ordered Sn₀.₂₅Ge₀.₂₅Si₀.₅O₂ (space group C2, no. 5), (001) biaxial strain, ε = +2.4% by MACE-MPA-0 (machine-learned potential) -> energy relative to the unstrained cell 2.908 meV/atom, mean in-plane stress, positive in tension 1.157 GPa
Zr2TiN3 (space group P-3m1), -1% biaxial strain in the (0001) plane by MACE-MPA-0 (machine-learned potential) -> volume 11.2 Å³/atom
Ga₂B₂N₃P (space group Pmm2, no. 25) by rev-vdW-DF2 -> volume 12.1 Å³/atom
ordered Mg₀.₅Zn₀.₅O (space group P3m1, no. 156), under 10 GPa by rigid-ion Morse (force field) -> volume 11.2 Å³/atom
Ni₂CoSi₆ (space group Immm, no. 71), (001) biaxial strain, ε = -0.75% by RPBE -> theoretical band gap 0.00 eV
RbKSn2O3 (space group R-3m), -0.5% biaxial strain in the (0001) plane by PBEsol (remark: without LO-TO splitting) -> highest zone-center phonon frequency 687 cm-1
TaMoN2 (space group P-3m1) by AM05 -> volume 10.1 Å³/atom
Ca₄KAsO₃ (space group P6̄m2, no. 187) by MACE-MPA-0 (machine-learned potential) -> elastic constant C44 12.77 GPa, Poisson's ratio (Hill average) 0.321, longitudinal speed of sound in a polycrystal 4.960 km/s, transverse speed of sound in a polycrystal 2.546 km/s, elastic Debye temperature 293.4 K
AgNi₂Mn₃P₃ (space group Amm2, no. 38), (001) biaxial strain, ε = +0.8% by PBEsol -> volume 12.1 Å³/atom
dicesium tin hexaiodide double perovskite, uniaxially strained by -2.25% along [111] by PBE -> energy relative to the unstrained cell 0.932 meV/atom, uniaxial stress, positive in tension -0.273 GPa
YInSc₂N₄ (space group P2/m, no. 10) by PBE -> density 5.723 g/cm³, mean distance to the nearest neighbour 2.296 Å, lattice constant a 5.679 Å, lattice constant b 3.306 Å, lattice constant c 5.746 Å, β of the conventional cell 109.9 °
SnInAu₂ (space group P4/mmm, no. 123) by PBEsol -> mean Fermi velocity 11.16 10⁵ m/s
geikielite (magnesium titanium trioxide) (space group R3̄, no. 148), under 2.5 GPa by rigid-ion Morse (force field) (remark: without LO-TO splitting) -> highest zone-center phonon frequency 809 cm-1; vs experiment: MgTiO3 (R-3) at ambient pressure: highest zone-centre phonon = 714 cm⁻¹ (powder, 293 K, Raman spectroscopy)
HgZnSSe (space group P3m1) by HSE06 -> theoretical smallest direct gap 0.820 eV
rutile GeO2 (space group P42/mnm) by PBEsol -> volume 9.8 Å³/atom; vs experiment: volume = 9.23 Å³/atom (diffraction)
In₂Cu₃Ag₃ (space group Pmm2, no. 25), uniaxially strained by -1% along [100] by PBEsol -> longest distance from Ag to its first shell of neighbours 3.309 Å, mean transverse strain 0.418 %
ordered AlP₀.₂As₀.₈ (space group R3m, no. 160), (0001) biaxial strain, ε = -0.5% by GFN1-xTB (tight binding) -> energy relative to the unstrained cell 0.468 meV/atom, mean in-plane stress, positive in tension -0.697 GPa
β-niobium subnitride by PBEsol -> density of states within about 0.2 eV of the Fermi level 0.390 states/eV per atom
2H delafossite copper indium oxide by LDA -> theoretical smallest direct gap 0.539 eV
Sr2Pb2O3S (space group Fmm2), -0.8% biaxial strain in the (001) plane by rev-vdW-DF2 -> energy relative to the unstrained cell 0.733 meV/atom, mean in-plane stress, positive in tension -0.635 GPa
ordered Ga₀.₅Al₀.₅N (space group P3m1, no. 156) by GW (G0W0 from PBE) -> theoretical band gap 4.16 eV
AgInO (space group Cmme, no. 67) by PBEsol -> density of states within about 0.4 eV of the Fermi level 0.148 states/eV per atom
TeSe (space group P4/mmm, no. 123), -2.25% [110] uniaxial strain, lateral dimensions fixed by PBEsol+SOC -> theoretical band gap 0.00 eV; vs experiment: unstrained Se0.5Te0.5 (alloy, P3121): optical gap = 0.75 eV (approximate, nominal composition, optical absorption)
cubic perovskite MoBaO₃ by r2SCAN -> density of states within about 0.2 eV of the Fermi level 0.367 states/eV per atom
Pt2Pd2GeSi (space group Cm) by r²SCAN+rVV10 -> formation energy -0.56 eV/atom
Pt₇TiSi₅Ge₃ (space group Pm, no. 6), +2.25% [100] uniaxial strain, lateral dimensions fixed by PBEsol -> mean distance to the nearest neighbour 2.469 Å, shortest distance from Pt to its first shell of neighbours 2.390 Å, longest distance from Pt to its first shell of neighbours 3.118 Å
ordered Ga₀.₇₅Al₀.₂₅Sb (space group Cm, no. 8), ordering with Cm symmetry, 46% of pairs unlike by PET-OMAD-S (machine-learned potential) -> formation energy -0.12 eV/atom
gallium mononitride (space group P6₃/mmc, no. 194) by revPBE (remark: doubtful: it includes the strain energy of another functional's geometry) -> energy relative to the wurtzite structure 621.0 meV/atom
Co₃Ti₃Ge₂Si (space group P6̄, no. 174), (101̄0) biaxial strain, ε = +1.5% by PBEsol -> lattice constant c 3.785 Å, density 6.841 g/cm³, mean distance to the nearest neighbour 2.408 Å, shortest distance from Si to its first shell of neighbours 2.284 Å, longest distance from Si to its first shell of neighbours 2.591 Å, strain normal to the (10-10) plane -1.256 %
ordered Nb₀.₅Ta₁.₅Pt (space group Pmc2₁, no. 26) by PBE -> density of states within about 0.4 eV of the Fermi level 0.714 states/eV per atom
PAsO₄ (space group Pnma, no. 62), (001) biaxial strain, ε = -0.8% by r²SCAN+rVV10 -> volume 12.3 Å³/atom; vs experiment: unstrained PAsO4 (Pnma): volume = 12.71 Å³/atom (diffraction)
TaVMoC2 (space group R3m) by r2SCAN -> density of states within about 0.2 eV of the Fermi level 0.617 states/eV per atom